Simulation summary

According to DFT (LDA), RhGe in Pnma has a V/N of 14.5 Å3/atom. When it is measured, the volume is 15.01 Å³/atom (diffraction).
At the r2SCAN+U level, Ac3CoO6 in P21/c shows a largest atom-resolved magnetic moment of 3.01 μ_B, a magnetic polarization J of 0.00 T and a FM stabilisation energy against the most favourable competing order of -7 meV per magnetic atom.
At the DFT-r2SCAN level, Fe6Ni5Rh in Cmmm shows a largest atom-resolved magnetic moment of 3.04 μ_B, a magnetic polarization J of 1.81 T, a magnitude of the spin polarization at the Fermi level of 57 % and a FM stabilisation energy against the most favourable competing order of 35 meV per magnetic atom.
According to DFT-HSE06, As2In2Sr in P63/mmc has a computed Eg (direct) of 0.17 eV and a computed fundamental gap including spin–orbit effects of 0.15 eV.
At the r2SCAN+rVV10 level, GeScV in I4/mmm (non-spin-polarized) shows a volumetric mass density of 5.53 g cm⁻³, a cohesive energy Ec of 5.06 eV atom⁻¹ and a N(EF) of 1.051 per eV per atom.
According to r2SCAN+rVV10, Br8Cs2Hg2Ni(11-1) in C2/m (remark: about 0.6 eV less on a face of like energy) has an electron affinity χ from a semilocal functional of 4.32 eV and a semilocal IP of 5.28 eV.
At the DFT-r2SCAN level, Cu6O8Ta(112) in I422 shows a γ_surf of 0.50 J m-2.
At the r2SCAN+rVV10 level, BaCa2Au4 in Immm shows a shear modulus of elasticity of 21 GPa and an elastic modulus of 56 GPa.
According to DFT-HSE06, CaLuF5 in C2/c has a computed Eg (direct) of 8.63 eV.
At the r2SCAN+rVV10 level, ordered MgSn0.5Si0.5As2 in I-4 shows an elongation of the crystal's equilibrium form of 1, an equilibrium crystal shape (ECS) flatness of 1.06, a surface area fraction of the dominant form on the equilibrium crystal shape of 35 %, a Wulff-shape surface energy Σγ_hkl A_hkl/ΣA_hkl of 0.841 J m-2, a formation energy of a 5-nanometer particle of -0.234 eV atom⁻¹ and an ECS sphericity of 0.94.
According to DFT-r2SCAN, YCrB4 in Pbam has a magnetic moment of 0.00 μB/atom.
According to r2SCAN+rVV10, Ti3Sn2O10 in P-421m has a volumetric mass density of 5.44 g cm⁻³, a decomposition energy (negative if stable) of 23 meV atom⁻¹ and a cohesive energy Ec of 6.13 eV atom⁻¹.